First-principles data

trigonal Mo2C [P-31m, No. 162], Re-for-Mo substitution (ReMo), 1/18 substitution by r²SCAN → lattice constant a 5.208 Å, lattice constant c 4.752 Å, mean distance from the doped site to its 3 nearest neighbours 2.079 Å, change in volume per atom -0.287 %
InGaSe3 [C2/m], Sn substituting for Ga, 1 in 6 by r²SCAN+D3(BJ) → lattice constant a 13.18 Å, lattice constant b 3.870 Å, lattice constant c 10.54 Å, mean distance from the doped site to its 4 nearest neighbours 2.591 Å, change in volume per atom 0.856 %
WSSe [Pnnm] by r²SCAN+D3(BJ) → lattice constant a 5.587 Å, lattice constant b 12.81 Å, lattice constant c 3.234 Å
La2RuAgC [P4/mmm] by r²SCAN → lattice constant a 5.365 Å, lattice constant c 3.895 Å
hexagonal LaPt4Ga6 [P-6m2, No. 187] by r²SCAN → lattice constant a 7.364 Å, lattice constant c 4.049 Å, density 11.68 g/cm³, mean distance to the nearest neighbour 2.615 Å, mean distance from Pt to its 8 nearest neighbours 2.663 Å
hexagonal SrPtGa [P-6m2, No. 187] by r²SCAN → lattice constant a 4.311 Å, lattice constant c 4.535 Å
monoclinic Cd2HgS3 [Cc, No. 9], Zn-for-Hg substitution (ZnHg), 1/6 substitution by r²SCAN → lattice constant a 7.180 Å, lattice constant b 12.43 Å, lattice constant c 7.187 Å, mean distance from the doped site to its 4 nearest neighbours 2.362 Å, change in volume per atom -1.570 %
In7P3AsSb3 [Cm], Si substituting for P (site 2 of 3), 1 in 9 by r²SCAN → lattice constant a 7.590 Å, lattice constant b 4.382 Å, lattice constant c 25.46 Å, mean distance from the doped site to its 4 nearest neighbours 2.600 Å, change in volume per atom 0.135 %
monoclinic YHOS [P2_1/m, No. 11] by r²SCAN → lattice constant a 5.456 Å, lattice constant b 3.917 Å, lattice constant c 6.326 Å, density 3.700 g/cm³, mean distance to the nearest neighbour 1.751 Å, β of the conventional cell 113.7 °
tetragonal MnFe3Se4 [P-42m, No. 111], Te-for-Se substitution (TeSe), 1/16 substitution by GGA-PBEsol → lattice constant a 5.350 Å, lattice constant c 5.318 Å, mean distance from the doped site to its 4 nearest neighbours 2.516 Å, change in volume per atom 1.160 %
orthorhombic Mg6AgGa [Fmmm, No. 69] by GGA-PBEsol (remark: doubtful: the k-mesh, or the interpolation on it, may be too coarse) → lattice constant a 6.474 Å, lattice constant b 6.434 Å, lattice constant c 15.64 Å
orthorhombic W3MoSe6Te2 [Pmm2, No. 25], Sb-for-Te substitution (SbTe), 1/4 substitution by r²SCAN+D3(BJ) → lattice constant a 3.355 Å, lattice constant b 13.54 Å, lattice constant c 5.760 Å, mean distance from the doped site to its 3 nearest neighbours 2.753 Å, change in volume per atom -0.042 %
Sb13SeTe21 [R3] by rVV10 → lattice constant a 11.65 Å, lattice constant c 30.30 Å
monoclinic Ge8SSe7 [Cm, No. 8], Sb-for-Se substitution (SbSe) (site 1 of 5), 1/14 substitution by r²SCAN+rVV10 → lattice constant a 8.983 Å, lattice constant b 7.589 Å, lattice constant c 10.95 Å, mean distance from the doped site to its 3 nearest neighbours 2.701 Å, change in volume per atom 0.089 %
PtBi2 [P-3m1] by GGA-PBEsol → lattice constant a 4.070 Å, lattice constant c 5.519 Å
orthorhombic W2C, vanadium-for-W substitution, 1/16 substitution by r²SCAN → lattice constant a 4.704 Å, lattice constant b 6.060 Å, lattice constant c 5.196 Å, mean distance from the doped site to its 3 nearest neighbours 2.060 Å, change in volume per atom -0.775 %
AgInTe2 [I-42d], Ta substituting for Ag, 25% Ta by r²SCAN → lattice constant a 6.568 Å, lattice constant c 13.05 Å, mean distance from the doped site to its 4 nearest neighbours 2.647 Å, change in volume per atom 3.283 %
tetragonal MgZn7O8 [I-4m2, No. 119], Ga-for-Zn substitution (GaZn) (site 2 of 2), 1/14 substitution by GGA-PBEsol → lattice constant a 6.468 Å, lattice constant c 9.122 Å, mean distance from the doped site to its 4 nearest neighbours 1.890 Å, change in volume per atom 0.687 %
monoclinic Pd3Ag2Sn [C2/m, No. 12], Pt-for-Pd substitution (PtPd) (next to 6 Ag, 4 Pd and 2 Sn), 1/18 substitution by r²SCAN → lattice constant a 4.275 Å, lattice constant b 12.46 Å, lattice constant c 3.721 Å, mean distance from the doped site to its 12 nearest neighbours 2.872 Å, change in volume per atom 0.023 %
trigonal CrMoCN [P-3m1, No. 164] by r²SCAN → lattice constant a 2.777 Å, lattice constant c 10.93 Å, density 7.918 g/cm³, mean distance to the nearest neighbour 2.069 Å, shortest distance between two atoms 2.027 Å
trigonal Co7Cu3 [P3m1, No. 156], Ni-for-Co substitution (NiCo) (site 7 of 7), 3.57% Ni doping by GGA-PBEsol → lattice constant a 2.467 Å, lattice constant c 20.23 Å, mean distance from the doped site to its 12 nearest neighbours 2.447 Å, change in volume per atom 0.067 %
triclinic Y6NiI10 [P-1, No. 2] by HSE → lattice constant a 7.680 Å, lattice constant b 9.616 Å, lattice constant c 9.642 Å; vs experiment: a = 7.57 Å (single crystal, 293 K, single-crystal X-ray diffraction, on the paper's own axes)
tetragonal La5Ag2Sb [I4/mcm, No. 140] by r²SCAN → lattice constant a 8.594 Å, lattice constant c 13.50 Å
rhombohedral Sc3VO6 [R-3, No. 148], Zr-for-Sc substitution (Zr_Sc), 16.7% Zr doping by r²SCAN → lattice constant a 8.873 Å, lattice constant c 10.29 Å, mean distance from the doped site to its 6 nearest neighbours 2.109 Å, change in volume per atom 1.876 %
ZrSiO4 [I41/amd], As substituting for O, 1 in 32 by HSE → lattice constant a 6.698 Å, lattice constant c 6.032 Å, mean distance from the doped site to its nearest neighbour 2.133 Å, change in volume per atom 3.562 %
monoclinic LiLa3Ti4O12 [Cm, No. 8] by r²SCAN → lattice constant a 7.807 Å, lattice constant b 7.734 Å, lattice constant c 7.841 Å
Heusler TaCo2Ga by GGA-PBEsol → lattice constant a 5.876 Å, density 12.06 g/cm³, mean distance to the nearest neighbour 2.544 Å, mean distance from Ta to its 8 nearest neighbours 2.544 Å; vs experiment: a = 5.923 Å (Cu2MnAl type)
hexagonal Cs3AuO [P6_3/mmc, No. 194], S-for-O substitution (SO), 1/6 substitution by r²SCAN → lattice constant a 7.904 Å, lattice constant c 7.433 Å, mean distance from the doped site to its 6 nearest neighbours 3.252 Å, change in volume per atom 5.881 %
WMoCuAl5 [P4/mmm], Hf substituting for W, 1 in 4 by r²SCAN → lattice constant a 3.764 Å, lattice constant c 8.312 Å, mean distance from the doped site to its 12 nearest neighbours 2.754 Å, change in volume per atom 1.656 %
tetragonal Ba2IrO4 [I4/mmm, No. 139], Te-for-Ir substitution (TeIr), 1/5 substitution by r²SCAN → lattice constant a 4.064 Å, lattice constant c 13.37 Å, mean distance from the doped site to its 6 nearest neighbours 2.109 Å, change in volume per atom 2.797 %
B1 ScN, Ti-for-Sc substitution (TiSc), 1/16 substitution by r²SCAN → lattice constant a 4.488 Å, mean distance from the doped site to its 6 nearest neighbours 2.168 Å, change in volume per atom -1.441 %
o-HfO2 [Pca2_1, No. 29] by r²SCAN → lattice constant a 5.247 Å, lattice constant b 5.030 Å, lattice constant c 5.059 Å